DFT results

tetragonal chromium niobium oxide CrNb9O6 [P4mm] / r2SCAN / maximum atomic magnetic moment μ_max 3.18 μB / magnetization 0.00 T / spin polarization ratio at the Fermi energy (absolute value) 0.00 % / FM stabilisation energy against the most favourable competing order -11.2 meV per magnetic atom
spinel MnFe2O4 [Fd-3m] / r²SCAN+U+rVV10 / maximum atomic magnetic moment μ_max 3.98 μB / magnetization 0.76 T / FM stabilisation energy against the most favourable competing order -177 meV per magnetic atom [expt.: ordered moment = 4.6 μB (spinel, for Mn, 4.2 K, tetrahedral A-site average, about 81% Mn, rest Fe, neutron diffraction), saturation magnetisation = 0.503 T (jacobsite)]
hexagonal yttrium cobalt silicide YCoSi [P6_3/mmc] / r2SCAN / maximum atomic magnetic moment μ_max 0.34 μB / magnetization 0.00 T / spin polarization ratio at the Fermi energy (absolute value) 0.00 % / FM stabilisation energy against the most favourable competing order -6 meV per magnetic atom
hexagonal cobalt gallium germanide Co2GaGe [P-6m2] / r2SCAN / maximum atomic magnetic moment μ_max 1.14 μB / magnetization 0.00 T / spin polarization ratio at the Fermi energy (absolute value) 0.00 % / FM stabilisation energy against the most favourable competing order -63 meV per magnetic atom
Ba2NiPdO5 [C2/m] / r²SCAN+U (remark: the magnetic order is undecided) / maximum atomic magnetic moment μ_max 1.01 μB / magnetization 0.00 T / FM stabilisation energy against the most favourable competing order -1 meV per magnetic atom
orthorhombic PaNiAg4 intermetallic [Cmcm] / r2SCAN (remark: the magnetic order is undecided) / maximum atomic magnetic moment μ_max 0.37 μB / magnetization 0.01 T / spin polarization ratio at the Fermi energy (absolute value) 0.00 % / FM stabilisation energy against the most favourable competing order 3 meV per magnetic atom
tetragonal strontium cobalt germanide SrCoGe [I4_1md] / r2SCAN / maximum atomic magnetic moment μ_max 1.69 μB / magnetization 0.00 T / spin polarization ratio at the Fermi energy (absolute value) 0.00 % / FM stabilisation energy against the most favourable competing order -61 meV per magnetic atom
tetragonal radium manganese nitride RaMn2N2 [I4/m] / r2SCAN / maximum atomic magnetic moment μ_max 2.58 μB / magnetization 0.00 T / spin polarization ratio at the Fermi energy (absolute value) 0.00 % / FM stabilisation energy against the most favourable competing order -283 meV per magnetic atom
Mn2CrSbS6 [C2/m] / r²SCAN+U+rVV10 / maximum atomic magnetic moment μ_max 4.02 μB / magnetization 0.63 T / spin polarization ratio at the Fermi energy (absolute value) 98 % / FM stabilisation energy against the most favourable competing order 12 meV per magnetic atom
SrTi2H6 [Cmcm] / r2SCAN / maximum atomic magnetic moment μ_max 0.69 μB / magnetization 0.00 T / FM stabilisation energy against the most favourable competing order -73 meV per magnetic atom
cubic manganese gold antimonide Mn2Au3Sb3 [F-43m] / r²SCAN+rVV10 (remark: the magnetic order is undecided) / maximum atomic magnetic moment μ_max 4.39 μB / magnetization 0.63 T / spin polarization ratio at the Fermi energy (absolute value) 20 % / FM stabilisation energy against the most favourable competing order 3 meV per magnetic atom
orthorhombic LaNdCo3 intermetallic [Cmc2_1] / r2SCAN (remark: 4f moments left out) / maximum atomic magnetic moment μ_max 1.66 μB / magnetization 0.00 T / spin polarization ratio at the Fermi energy (absolute value) 0.00 % / FM stabilisation energy against the most favourable competing order -32 meV per magnetic atom
orthorhombic scandium germanide Sc3Ge [Cmcm] / r2SCAN / maximum atomic magnetic moment μ_max 0.30 μB / magnetization 0.00 T / spin polarization ratio at the Fermi energy (absolute value) 0.00 % / FM stabilisation energy against the most favourable competing order -26.9 meV per magnetic atom
monoclinic BiCrBPTe6 [P2_1] / r²SCAN+rVV10 (remark: the magnetic order is undecided) / maximum atomic magnetic moment μ_max 3.29 μB / magnetization 0.13 T / spin polarization ratio at the Fermi energy (absolute value) 18 % / FM stabilisation energy against the most favourable competing order 0.0 meV per magnetic atom
orthorhombic barium strontium oxide Ba3SrO3 [Pmmn] / r2SCAN / maximum atomic magnetic moment μ_max 0.06 μB / magnetization 0.00 T / FM stabilisation energy against the most favourable competing order 76 meV per magnetic atom
hexagonal nickel niobium sulfide NiNb3S6 [P6_322] / r2SCAN / maximum atomic magnetic moment μ_max 1.21 μB / magnetization 0.00 T / spin polarization ratio at the Fermi energy (absolute value) 0.00 % / FM stabilisation energy against the most favourable competing order -14 meV per magnetic atom
orthorhombic Tc3Mn3Sn2 intermetallic [Amm2] / r2SCAN (remark: the magnetic order is undecided) / maximum atomic magnetic moment μ_max 3.66 μB / magnetization 0.00 T / spin polarization ratio at the Fermi energy (absolute value) 0.00 % / FM stabilisation energy against the most favourable competing order -84 meV per magnetic atom
Sc2Fe3Si3 [Cmcm] / r2SCAN / maximum atomic magnetic moment μ_max 2.55 μB / magnetization 0.00 T / spin polarization ratio at the Fermi energy (absolute value) 0.00 % / FM stabilisation energy against the most favourable competing order -26 meV per magnetic atom
Sc3O4 [P-3m1] / r2SCAN (remark: the magnetic order is undecided) / maximum atomic magnetic moment μ_max 0.12 μB / magnetization 0.07 T / spin polarization ratio at the Fermi energy (absolute value) 26 %
Li4CrNbW2O12 [P1] / r²SCAN+U / maximum atomic magnetic moment μ_max 2.39 μB / magnetization 0.00 T / FM stabilisation energy against the most favourable competing order -4 meV per magnetic atom
orthorhombic AlWO2Cl4 [Cmcm] / r²SCAN+U+rVV10 (remark: the magnetic order is undecided) / maximum atomic magnetic moment μ_max 0.40 μB / magnetization 0.06 T / FM stabilisation energy against the most favourable competing order 0.0 meV per magnetic atom
D019 Fe3Ge [P63/mmc] / r2SCAN / maximum atomic magnetic moment μ_max 2.66 μB / magnetization 1.81 T / spin polarization ratio at the Fermi energy (absolute value) 25 % / FM stabilisation energy against the most favourable competing order 66 meV per magnetic atom [expt.: ordered moment = 2 μB (hexagonal kagome, Mn3Sn type, for Fe), saturation moment per atom = 1.65 μB (ε (hexagonal))]
rhombohedral magnesium vanadium oxide Mg7VO8 [R-3m] / r²SCAN+U / maximum atomic magnetic moment μ_max 2.16 μB / magnetization 0.00 T / FM stabilisation energy against the most favourable competing order -331 meV per magnetic atom
trigonal RbFeSiO4 [P31c] / r²SCAN+U / maximum atomic magnetic moment μ_max 3.82 μB / magnetization 0.00 T / FM stabilisation energy against the most favourable competing order -9 meV per magnetic atom